We ran PET-OMat-S (machine-learned potential) on Ta3Mo5 (Imm2) and found that its mean atomic volume is 16.6 Å³/atom.

We ran r2SCAN+rVV10 on Zr4C2AsSe (P-6m2) and found that its ΔH_f is -1.32 eV/atom.

We ran r2SCAN meta-GGA on Ga3B3As4P2 (P3m1, #156) and found that its ΔH_f is -0.08 eV/atom.

We ran N12 on CaRhCoP2 (I-4m2, #119) (-0.75% equibiaxial strain in (100)) and found that its net magnetic moment μ is 0.11 μB per atom.

We ran LAK on Pb6SSe2Te3 (C2/m) and found that its ΔH_f is -0.60 eV/atom.

When PdAgZnGa (F-43m, #216) is calculated with PET-OMat-S (machine-learned potential) (remark: without LO-TO splitting), the ω_max(Γ) is 150 cm^-1.

We ran SOGGA on YHf2Al4 (I4/mmm) and found that its ΔH_f is -0.39 eV/atom.

We ran r2SCAN-L on Cd2MnPN4 (Fmm2, #42) and found that its maximum atom-resolved spin moment is 3.493 μ_B.

We ran DFT (PBEsol) on SrCdTi2N4 (P4mm, #99) and found that its ΔH_f is -1.10 eV/atom.

We ran DFT (PBEsol) on Sc3BiO7 (Cmcm, #63) (constrained to the Y3BiO7 lattice) (remark: doubtful) and found that its orientationally averaged effective hole mass (harmonic average) is 1.599 m₀.

When Sc4SnPTe2 (P2/m) is calculated with DFT (PBEsol), the mean atomic volume is 22.9 Å³/atom.

We ran r2SCAN meta-GGA on Y2Ru2O7 pyrochlore (uniaxial [001] strain of -1.5%) and found that its crystallographic density D_x is 6.264 g/cm^3, its average nearest-neighbor distance ⟨d_NN⟩ is 2.053 Å, its shortest center-to-vertex distance in the Y coordination polyhedron is 2.196 Å, its distance from yttrium to the furthest atom in its first coordination sphere is 2.439 Å and its average transverse strain is 0.454 %.

When LiSn2Cl5 (P1, #1) (+3% equibiaxial strain in (001)) is calculated with HSE12, the computed energy band gap is 3.42 eV.

We ran vdW-DF-cx on Ta6FeP2 (P-62m) and found that its electronic density of states near the Fermi level (within about 0.2 eV) is 0.696 states/eV per atom.

When WMoRu5Ir (C2, #5) is calculated with DFT (PBEsol), the mean atomic volume is 13.9 Å³/atom.

We ran rigid-ion Morse (force field) on TiSiO4 (Cmmm, #65) (remark: without LO-TO splitting) and found that its ω_max(Γ) is 953 cm^-1.

We ran r2SCAN meta-GGA on MgIrAgIn (F-43m, #216) and found that its unit-cell parameter a is 6.485 Å, its crystallographic density D_x is 10.69 g/cm^3 and its average nearest-neighbor distance ⟨d_NN⟩ is 2.808 Å.

When MoWCu2Rh2 (Imm2, #44) is calculated with PET-OMat-S (machine-learned potential), the ΔH_f is 0.18 eV/atom.

We ran HSEsol on SbSeBr (P3m1, #156) and found that its photon energy at which the absorption coefficient reaches 10 μm⁻¹ is 2.142 eV, its spectral reflectance at 589 nm is 34.47 %, its 589 nm refractive index is 3.786, its k (589 nm) is 0.451, its 193 nm refractive index is 0.798 and its k (193 nm) is 1.909.

When FeCoNi (Pnma, #62) is calculated with DFT (PBEsol), the electronic density of states near the Fermi level (within about 0.4 eV) is 1.308 states/eV per atom, the degree of spin polarisation around E_F is -25.86 %, the G_Hill is 83.56 GPa, the VRH-averaged elastic modulus E is 222.7 GPa, the maximum atom-resolved spin moment is 2.490 μ_B and the Poisson's ratio (Voigt–Reuss–Hill average) is 0.333. In experiments on FeCoNi (alloy, Fm-3m), the shear modulus is 65 GPa (isotropic average from single-crystal sound velocities), the Young's modulus is 174 GPa (isotropic average from single-crystal sound velocities) and the Poisson's ratio is 0.34 (isotropic average from single-crystal sound velocities).

We ran PBEsol+D3(BJ) on wurtzite GaAs (P63mc, #186) and found that its computed direct gap E_g,dir is 0.641 eV. As measured, GaAs (F-43m) has a band gap of 1.43 eV (bulk).

When B2 LaP is calculated with HSE12s, the computed energy band gap is 0.00 eV.

We ran PET-MAD-S 1.6+D3(BJ) (machine-learned potential) on Ga3Al3Sb2PAs3 (Cm, #8) (uniaxial [100] strain of +3%) and found that its strain energy E_s is 6.474 meV atom⁻¹ and its uniaxial stress σ (positive in tension) is 2.942 GPa.

We ran DFT (PBEsol) on NbPt2Ni (I4/mmm) (on the lattice of HfPt2Ni) and found that its computed energy band gap is 0.00 eV.